Calculated properties

* Co2Ni7Pd2Pt (space group I4mm, no. 107): PBEsol ΔH_f 0.01 eV atom⁻¹
* Br6CsMn2Rb (space group P-6m2, no. 187): SOGGA (remark: not the ground state) ΔH_f -1.29 eV atom⁻¹
* RhTi2 (110) surface (space group I4/mmm, no. 139), 6.4 Å thick: PBEsol surface energy γ 2.37 J m-2
* MgHfTi2O7 (space group C2), neutral O vacancy (site 3 of 4), 33-atom cell: HSE06 computed max. energy gap near E_F 3.036 eV, computed electronic gap between occupied and empty levels 2.579 eV
* O6Ra2TaTl (110) surface (space group Fm-3m, no. 225), 12.0 Å thick: HSE12s computed minimum direct band gap 2.150 eV
* Al4HfTi2 (101) surface (space group I4/mmm, no. 139), 12.4 Å thick: r2SCAN mean nearest-neighbour distance 2.650 Å, z_max − z_min of the slab's atomic positions 10.74 Å, smallest interatomic separation 2.585 Å
* RhYZn4 (space group F-43m, no. 216), La_Y, site fraction 1/4: GW (G₀W₀@r2SCAN) computed max. energy gap near E_F 0.642 eV, computed electronic gap between occupied and empty levels 0.642 eV
* potassium tribromide (space group R-3m, no. 166), Te_Br (2-fold site), site fraction 1/24: LDA (remark: doubtful) computed max. energy gap near E_F 0.616 eV
* BaCoO5Ta (space group C2/c, no. 15): HSE06 smallest interatomic separation 1.863 Å
* Rh5Ge7 (space group I4mm), As substituting for Ge (site 1 of 3), 1 in 21: r2SCAN lattice parameter along the a axis 8.007 Å, c lattice constant 6.069 Å, average bond length at the dopant site (5 nearest neighbors) 2.496 Å, volume change per atom 0.081 %
* IrMg6 (space group Cmcm, no. 63), neutral V_Ir, Ir-rich case, periodic cell with 42 atoms: PET-OMAD-S (machine-learned potential) formation enthalpy 1.78 eV
* lanthanum yttrium oxide (space group P-6m2, no. 187), neutral Y_La, vs. pure elements, 45 atoms/cell: OFR2 (remark: doubtful: it includes the strain energy of another functional's geometry) formation enthalpy -0.18 eV
* hafnium oxide (space group P4_2/nmc, no. 137), vanadium replacing hafnium, x_V = 25%: r2SCAN total magnetization of the cell 1 μ_B, highest spin magnetic moment among all atomic sites 0.812 μ_B
* Ge2TaTi2 (100) surface (space group P4/mbm, no. 127), 10.2 Å thick: r2SCAN mean nearest-neighbour distance 2.590 Å, z_max − z_min of the slab's atomic positions 8.876 Å, smallest interatomic separation 2.535 Å
* IrLa2O6Zn (space group P2_1/c, no. 14): r2SCAN+D3(BJ) highest spin magnetic moment among all atomic sites 0.528 μ_B [observed: ordered moment = 0.87 μB (monoclinic double perovskite, for Ir, 1.8 K, neutron powder diffraction)]
* Hf2Ni2Zn3 (space group C2/m, no. 12): PBEsol ΔH_f -0.39 eV atom⁻¹